{"compound": "TaAg3SSe3", "space_group": "R3m", "system": "under biaxial strain of +2% in the (11-20) plane", "method": "hybrid DFT (HSE06)", "calculated lowest direct band-gap energy E_dir [eV]": 3.018, "directionally averaged hole effective mass (harmonic mean) [m_e]": 0.726, "strain energy Es [meV per atom]": 2.476, "half-trace of the in-plane stress tensor (compression negative) [GPa]": 0.658}
{"compound": "CdMgCa2Sr2P4", "space_group": "Cm", "method": "PBEsol+D3", "calculated lowest direct band-gap energy E_dir [eV]": 1.343}
{"compound": "CdPb3SSe3", "space_group": "Cm", "method": "rSCAN", "calculated lowest direct band-gap energy E_dir [eV]": 1.229}
{"compound": "SnGeSSe", "space_group": "Pm", "system": "+1.5% shear strain between [100] and [001]", "method": "hybrid DFT (HSE06)", "calculated lowest direct band-gap energy E_dir [eV]": 0.996, "directionally averaged hole effective mass (harmonic mean) [m_e]": 0.732}
{"compound": "AlLu3Te6", "space_group": "R-3", "method": "hybrid DFT (HSE06)", "calculated lowest direct band-gap energy E_dir [eV]": 1.724}
{"compound": "Sc3BP4", "space_group": "R3m", "method": "DFT (r2SCAN)", "calculated lowest direct band-gap energy E_dir [eV]": 1.319}
{"compound": "HfMgF6", "space_group": "P-31c", "method": "DFT (r2SCAN)", "calculated lowest direct band-gap energy E_dir [eV]": 8.558}
{"compound": "CuAuK2Se2", "space_group": "C2/m", "method": "hybrid DFT (HSE06)", "calculated lowest direct band-gap energy E_dir [eV]": 2.424}
{"compound": "C4H12I6O4Ta2", "space_group": "P-1", "system": "with the lattice vectors of C4H12Br6O4Ta2", "method": "HSE06+D3", "calculated lowest direct band-gap energy E_dir [eV]": 2.395}
{"compound": "NbSeSH", "space_group": "R3m", "system": "-4.5% uniaxial strain along [11-20]", "method": "HSE06+D3", "calculated lowest direct band-gap energy E_dir [eV]": 3.010, "directionally averaged hole effective mass (harmonic mean) [m_e]": 0.629, "strain energy Es [meV per atom]": 24.17, "stress along the uniaxial loading direction (positive for tension) [GPa]": -11.36}
{"compound": "HgAg2SiSe3Te", "space_group": "Cm", "system": "(010) plane strained biaxially by +1.5%, remaining dimensions unchanged", "method": "DFT (r2SCAN)", "remark": "doubtful: the gap is so narrow that the bands may be crossed or inverted", "calculated lowest direct band-gap energy E_dir [eV]": 0.231}
{"compound": "ZnCdMg2Te4", "space_group": "Cm", "method": "DFT (PBEsol)", "calculated lowest direct band-gap energy E_dir [eV]": 1.402}
{"compound": "GaCuSr2O3S", "space_group": "P4/nmm", "system": "shear strain of +3.6% between the [001] and [110] directions", "method": "MGGAC", "calculated lowest direct band-gap energy E_dir [eV]": 1.503, "observed": "unstrained GaCuSr2O3S (P4/nmm): band gap = 2.43 eV (powder, diffuse reflectance)"}
{"compound": "GaNaTe2", "space_group": "P-4m2", "system": "under biaxial strain of +0.5% in the (001) plane", "method": "PBE0", "calculated lowest direct band-gap energy E_dir [eV]": 1.837, "50th-percentile optical transition energy [eV]": 5.930}
{"compound": "C2H7N3S2", "space_group": "P-1", "method": "HSE06+D3(BJ)", "calculated lowest direct band-gap energy E_dir [eV]": 2.584}
{"compound": "Sr4SeTe3", "space_group": "Cmmm", "system": "-1.2% strain applied along the [100] axis", "method": "DSH", "calculated lowest direct band-gap energy E_dir [eV]": 2.939}
{"compound": "Ga2InB3N6", "space_group": "P-62m", "method": "M06", "calculated lowest direct band-gap energy E_dir [eV]": 2.804}
{"compound": "PtSrP6", "space_group": "C2/m", "method": "DFT (PBEsol)", "remark": "doubtful: the gap is so narrow that the bands may be crossed or inverted", "calculated lowest direct band-gap energy E_dir [eV]": 0.690}
{"compound": "C4H5N3O2", "space_group": "P1", "system": "at a pressure of 2 GPa", "method": "MVS", "calculated lowest direct band-gap energy E_dir [eV]": 2.570}
{"compound": "V2CoIrSi2", "space_group": "P-4m2", "system": "+2% uniaxial strain along [110], other dimensions held", "method": "B1WC", "calculated lowest direct band-gap energy E_dir [eV]": 1.263}
{"compound": "C4H9Cl2F3O3PTeSb", "space_group": "P21/c", "method": "r2SCAN+D3(BJ)", "calculated lowest direct band-gap energy E_dir [eV]": 2.838}
{"compound": "C7H6ClNO2", "space_group": "P-1", "system": "at 4.5 GPa", "method": "HSE06+D3", "calculated lowest direct band-gap energy E_dir [eV]": 4.371, "directionally averaged hole effective mass (harmonic mean) [m_e]": 3.409}
{"compound": "Ba3SrTaNbO9", "space_group": "P3m1", "system": "+2% biaxial strain in the (0001) plane", "method": "GW (G0W0 from HSE06)", "calculated lowest direct band-gap energy E_dir [eV]": 5.216}
{"compound": "Li4NCl", "space_group": "R-3m", "system": "+3% biaxial strain in the (10-10) plane", "method": "optB88-vdW", "calculated lowest direct band-gap energy E_dir [eV]": 1.845}
{"compound": "Ta2O5", "space_group": "C2/m", "system": "at a pressure of 6 GPa", "method": "TPSSh", "calculated lowest direct band-gap energy E_dir [eV]": 3.069, "50th-percentile optical transition energy [eV]": 8.101, "observed": "Ta2O5 (Amm2) at ambient pressure: band gap = 4.0 eV (powder, diffuse reflectance)"}
{"compound": "TiAg2S3", "space_group": "Cc", "method": "hybrid DFT (HSE06)", "calculated lowest direct band-gap energy E_dir [eV]": 2.083}
{"compound": "cristobalite-type GeO2", "space_group": "P41212", "method": "B3PW91", "calculated lowest direct band-gap energy E_dir [eV]": 5.573, "observed": "GeO2 (rutile, P42/mnm): band gap = 4.68 eV (10 K, optical absorption)"}
{"compound": "Cd6Pb2Se7S", "space_group": "Cm", "system": "with the lattice vectors of Pb2Sn6Se7S", "method": "hybrid DFT (HSE06)", "calculated lowest direct band-gap energy E_dir [eV]": 1.392}
{"compound": "In2Se5", "space_group": "Cc", "system": "-3% strain applied along the [100] axis", "method": "HSE06+D3(BJ)", "calculated lowest direct band-gap energy E_dir [eV]": 2.118}
{"compound": "W4SeTe7", "space_group": "P3m1", "method": "r2SCAN+rVV10", "calculated lowest direct band-gap energy E_dir [eV]": 0.650}
{"compound": "Al3Ga5Te3Se5", "space_group": "P3m1", "method": "vdW-DF2", "calculated lowest direct band-gap energy E_dir [eV]": 0.379}
{"compound": "Sb2Te3", "space_group": "R-3c", "system": "-2% strain applied along the [1-100] axis", "method": "r2SCANh", "calculated lowest direct band-gap energy E_dir [eV]": 1.228, "strain energy Es [meV per atom]": -31.11, "stress along the uniaxial loading direction (positive for tension) [GPa]": 0.364}